Calculations on Al15Th8Zn (R-3m, rhombohedral) with r²SCAN yield a N(E) within ~0.4 eV of EF of 0.760 states/eV per atom.

Calculations on a neutral Cu interstitial in α-cristobalite SiO2 (P41212) (24-atom cell, O-rich) with PBE+D4 (remark: doubtful: it includes the strain energy of another functional's geometry) yield an E_f of 3.91 eV.

Calculations on the (11-20) surface of In2AlSbAs2 (P3m1) (6.6 Å film) with GGA-PBE yield an electron affinity χ of 4.49 eV.

With GGA-PBE, we obtain for SnO2 (tin(IV) oxide) (I-42d, tetragonal) an E_f of -1.31 eV per atom. When SnO2 (P42/mnm) is measured, the formation enthalpy is -1.995 eV/atom (298 K).

With GGA-PBE, we obtain for the (11-20) surface of AgRu (P-6m2) (8.1 Å film) a N(E) within ~0.2 eV of EF of 1.062 states/eV per atom.

With SevenNet-l3i5 (machine-learned potential), we obtain for MnN2V (R-3m, rhombohedral) a mean atomic volume of 8.8 Å^3/atom.

Calculations on zinc-blende indium monophosphide(1 1 0) (F-43m, cubic) (8.4 Å film) with PBEsol+D3 yield an electron affinity χ of 3.89 eV. In experiments on it, the electron affinity is 4.4 eV ((110) face, derived from the photoelectric threshold).

With r2SCAN+rVV10, we obtain for a neutral interstitial lithium atom in 1T-titanium(IV) selenide (under -3.6% of biaxial strain in the (0001) plane, 27-atom cell) a N(E) within ~0.4 eV of EF of 0.305 states/eV per atom.

Calculations on the (1 1 0) surface plane of BSb (boron antimonide) (F-43m, cubic) (5.5 Å film) with r²SCAN yield a computed VBM–CBM gap of 0.00 eV.

Calculations on Mg5Se2Te3(1 0 0) (C2/m, monoclinic) (13.7 Å film) with PBE0@PBE yield a computed direct gap Eg,dir of 2.643 eV.

With GGA-PBE, we obtain for molybdenum substituting for vanadium in orthorhombic chromium(III) vanadate (Cmcm, orthorhombic) (16.7% Mo) (remark: doubtful: the moment doesn't fit the electron count, so bands are partly filled on this k-mesh) a net spin magnetisation per cell of 18.78 μ_B and a largest atomic spin magnetic moment of 2.390 μ_B.

Calculations on rock-salt magnesium monosulfide(0 0 1) (Fm-3m, cubic) (15.7 Å film) with MACE-MPA-0+D3(BJ) (machine-learned potential) yield a surface formation energy of 0.71 J/m2.

With GGA-PBE, we obtain for delta-tungsten mononitride(11-20) (8.6 Å film) a work function φ of 4.49 eV. When WN (phase not stated) is measured, the work function is 5 eV.

With GGA-PBE, we obtain for a neutral S vacancy in a sheet of MoSTe (under +1% of biaxial strain in its plane, 36-atom cell, from the pure elements) an E_f of 3.10 eV.

Calculations on the (010) surface of Li2LuBiS4 (C2/m) (9.6 Å film) with GGA-PBEsol yield an ionization potential (IP) of 4.99 eV.

With GGA-PBE, we obtain for the (11-20) surface of In2CO (P3m1) (3.7 Å film) an ionization potential (IP) of 5.13 eV.

Calculations on zinc-blende GeSi(1 1 0) (7.9 Å film, hydrogen-capped) with GGA-PBE yield a computed direct gap Eg,dir of 1.327 eV.

Calculations on gallium substituting for mercury in HgLa (P4/mmm, tetragonal) (under +3% of biaxial strain in the (001) plane, 1 in 16) with DFT-LDA (remark: doubtful: it includes the strain energy of another functional's geometry) yield a substitution energy of 0.16 eV.

With PBE+D3, we obtain for AlBAs2 (P-4m2) a bulk modulus B0 of 89 GPa.

With AM05, we obtain for the (0001) surface of beta-MoSi2 (P6222) (4.4 Å film) a work function φ of 4.17 eV. In the lab, MoSi2 (I4/mmm) shows a work function of 4.5 eV.

Calculations on phosphorus substituting for sulfur in Cd2SSe (R3m, rhombohedral) (1 in 7) with GGA-PBEsol yield a unit-cell edge length a of 4.206 Å, a lattice parameter c of 20.59 Å, a ⟨d⟩ from the doped site to its 4 NNs of 2.488 Å and a relative change in mean atomic volume of -0.001 %.

With GGA-PBEsol, we obtain for AlCoRhTi(1 1 0) (P4mm, tetragonal) (4.2 Å film) a surface formation energy of 1.98 J/m2.

With DFT-LDA, we obtain for CuOSSr (Pm, monoclinic) a unit-cell edge length a of 6.376 Å, a unit cell dimension b of 3.370 Å and a lattice parameter c of 6.408 Å.

Calculations on Ti4NiPt3Si4 (P-43m) with PET-OMat-S (machine-learned potential) yield a bulk modulus B0 of 160 GPa.

Calculations on Cd2IP (P3m1, trigonal) with r²SCAN yield a unit-cell edge length a of 4.387 Å, a lattice parameter c of 7.726 Å, a mass per unit volume of 4.934 g/cm³, a mean nearest-neighbour distance of 2.611 Å and a minimum atomic pair distance r_min of 2.449 Å.

Calculations on Mg3SSeTe(1 0 0) (Imm2, orthorhombic) (10.7 Å film) with r²SCAN yield an electron affinity χ of 3.09 eV.

With r²SCAN, we obtain for Sr substituting for Cs in CsOs2O6 (I41/amd) (1 in 4) a N(E) within ~0.4 eV of EF of 0.556 states/eV per atom.

With RPBE, we obtain for zinc-blende AlAs (F-43m) a computed VBM–CBM gap of 1.62 eV. Measurements on it find a band gap of 2.2 eV (0 K).

With GGA-PBE, we obtain for Pd3Ti2(0 0 1) (Cmcm, orthorhombic) (4.6 Å film) a computed VBM–CBM gap of 0.00 eV.

Calculations on gallium substituting for germanium (site 2 of 2) in a sheet of AsGeSe (1 in 8) with r2SCAN+D3(BJ) yield an electron affinity χ of 5.81 eV.

With r²SCAN, we obtain for CoHf6Ni3Si6 (Cm, monoclinic) a mass per unit volume of 10.18 g/cm³, a mean nearest-neighbour distance of 2.439 Å, a unit-cell edge length a of 9.867 Å, a unit cell dimension b of 3.812 Å, a lattice parameter c of 12.79 Å and a lattice parameter β (conventional cell) of 90.21 degrees.

With r²SCAN, we obtain for a neutral Hf vacancy in HfZr2TiSi4 (Pm) (32-atom cell) a N(E) within ~0.4 eV of EF of 0.401 states/eV per atom.